Crystal & Symmetry & System & expt. & Method & Calculated band-gap energy [eV] \\
\hline
Pb2SnTiO6 & P4/mmm, tetragonal & - & - & PBEsol & 2.19 \\
Fe2CoNi & P4/mmm, tetragonal & (001) in-plane biaxial strain of +2% & - & PBEsol & 0.00 \\
YAg2 & P6/mmm & - & - & WC & 0.00 \\
CoIrSi2 & P21, monoclinic & - & - & PBEsol & 0.00 \\
In2Al3BN6 & P3m1 & - & - & PBE0 & 1.80 \\
ScAlBN3 & P3m1, trigonal & - & - & GW (G0W0 from PBE) & 3.90 \\
Mg2Cd4S3Se3 & P3m1, trigonal & under 4 GPa & - & PBEsol & 1.10 \\
ordered ZnTe0.75S0.25 & Cm, monoclinic & +3% uniaxial strain parallel to [010] & - & HSE06@PBE & 1.40 \\
NaInZr2O6 & P4/mmm, tetragonal & - & - & PBEsol & 0.00 \\
ordered Ga0.5Al1.5O3 & Pm, monoclinic & (001) in-plane biaxial strain of +0.8% & Ga0.5Al1.5O3 (alloy, R-3c): band gap 7.88 eV (film, XPS energy-loss onset) & HSE06@PBE & 4.97 \\
InPO3 & R32, rhombohedral & - & - & r2SCAN & 1.23 \\
SrSO3 & P21/m & - & - & PBEsol & 4.31 \\
TlAlO2 & Fd-3m, cubic & - & - & HSE06@PBE & 3.51 \\
InGa3Al2N6 & Cm, monoclinic & (001) in-plane biaxial strain of +2% & - & HSE06@PBE & 2.76 \\
ordered Ga0.5In0.5Sb & F-43m, cubic & - & Ga0.5In0.5Sb (alloy, F-43m): band gap 0.43 eV & PBEsol & 0.00 \\
ordered Ba0.5Sr0.5Zr0.5Hf0.5O3 & Pmmm, orthorhombic & under 7.5 GPa & - & LDA & 3.48 \\